Simulation summary

According to PBEsol, Cu2AlFeS4 (space group I-4, no. 82) has a lattice constant a of 5.225 Å, a lattice constant c of 10.44 Å, a density of 3.941 g/cm³, a mean distance to the nearest neighbour of 2.256 Å and a mean distance from Cu to its 4 nearest neighbours of 2.264 Å.

According to PBEsol, Ca6Sn2O (space group P-3m1, no. 164) has a shear modulus (Hill average) of 28.48 GPa, a Young's modulus (Hill average) of 69.35 GPa, an elastic constant C11 of 89.11 GPa, an elastic constant C12 of 21.15 GPa, an elastic constant C13 of 14.32 GPa and an elastic constant C33 of 90.86 GPa.

At the HSE12 level, MnFe3PdNi (space group Pm, no. 6) shows a calculated band gap of 0.00 eV.

According to PBEsol, Ni2Pd2Au (space group Pmmn, no. 59) ((2+2) SL) has a formation energy of 0.06 eV/atom.

According to PET-OMat-S (machine-learned potential), Mg4ZnHgAs4 (space group P3m1, no. 156) ((1+1) SL) has a shear modulus (Hill average) of 19.35 GPa, a Young's modulus (Hill average) of 51.83 GPa, an elastic constant C11 of 90.19 GPa, an elastic constant C12 of 45.06 GPa, an elastic constant C13 of 33.36 GPa and an elastic constant C33 of 81.92 GPa.

According to r²SCAN, BaCdBiH (space group P4/nmm, no. 129) has a lattice constant a of 4.748 Å, a lattice constant c of 9.408 Å, a density of 7.199 g/cm³, a mean distance to the nearest neighbour of 2.866 Å and a mean distance from Ba to its 4 nearest neighbours of 2.705 Å.

At the PET-OMat-S+D3(BJ) (machine-learned potential) level, Bi2Se2ICl (space group P3m1, no. 156) ((1+1) SL) shows a shear modulus (Hill average) of 12.31 GPa, a Young's modulus (Hill average) of 31.39 GPa, a highest zone-centre vibration of the computed cell of 198.8 cm⁻¹ and a Poisson's ratio (Hill average) of 0.275.

At the LDA level, a sheet of Ti2PSe2 (two layers, turned 180°, Se over P) (remark: doubtful) shows a work function of 5.58 eV.

At the r2SCAN+D3(BJ) level, SnTeSe (space group P3m1) (3 + 3 superlattice) shows a volume of 29.4 Å³/atom.

According to HSE12s, Ca2VO3 (space group P-3m1) (remark: not the ground state) has a largest spin moment on one atom of 2.469 μB.

According to HSE06, Zr2Ge (space group I4/mcm, no. 140) has a volume of 19.9 Å³/atom.

In experiments on InBr (Cmcm), the band gap is 2.13 eV (an indirect exciton gap, at 2 K, by wavelength-modulated absorption, on a single crystal). At the evGW0@r2SCAN level, indium(I) bromide (space group Fm-3m, no. 225) shows a calculated band gap of 1.77 eV.

According to WC, Y6Ru4ZnCd (space group P4/mmm, no. 123) ((1+1) SL) (remark: doubtful: differences from other cells or methods may come from unequal k-meshes, smearings or other settings) has a density of states within about 0.4 eV of the Fermi level of 0.652 states/eV per atom.

According to BEEF-vdW, CrB-type vanadium monoboride (space group Cmcm, no. 63) has a density of states within about 0.4 eV of the Fermi level of 0.334 states/eV per atom.

At the MACE-MPA-0 (machine-learned potential) level, Sr2Sb2O4BrCl (space group Pm) (1 + 1 superlattice) shows an elastic Debye temperature of 242.1 K.

At the PBEsol level, TiPdAu (space group Cmme, no. 67) ((2+2) SL) shows a formation energy of -0.59 eV/atom.

At the rev-vdW-DF2 level, Po3P2 (space group R-3m) shows a volume of 27.8 Å³/atom.

At the PBEsol level, Sc2Cu4Al3Ga3 (space group P6/mmm, no. 191) ((2+2) SL) shows a density of states within about 0.4 eV of the Fermi level of 0.315 states/eV per atom.

According to r2SCAN-L, Hf3Pt2Ni (space group P2_1/m, no. 11) (remark: doubtful: it includes the strain energy of another functional's geometry) has a formation energy of -0.90 eV/atom.

According to TASK, Ga2In2PAs3 (space group Pmm2, no. 25) has a hole mass (harmonic mean over directions) of 0.144 m_e.

According to PET-OMat-S (machine-learned potential), CsRbZn2SbP (space group P-3m1, no. 164) ((2+2) SL) has a volume of 32.4 Å³/atom.

At the r²SCAN level, Mg3ZnS2Te2 (space group Pmm2) shows an electron effective mass of 0.25 m_e.

According to PBEsol0, Sr6SnSiO2 (space group P4/mmm, no. 123) ((2+2) SL) (remark: doubtful: differences from other cells or methods may come from unequal k-meshes, smearings or other settings) has a calculated band gap of 0.74 eV.

As measured, EuCuSeF (P4/nmm) has a volume of 18.14 Å³/atom (diffraction). At the SevenNet-0 (machine-learned potential) level, EuCuSeF (space group P4/nmm, no. 129) shows a volume of 18.1 Å³/atom.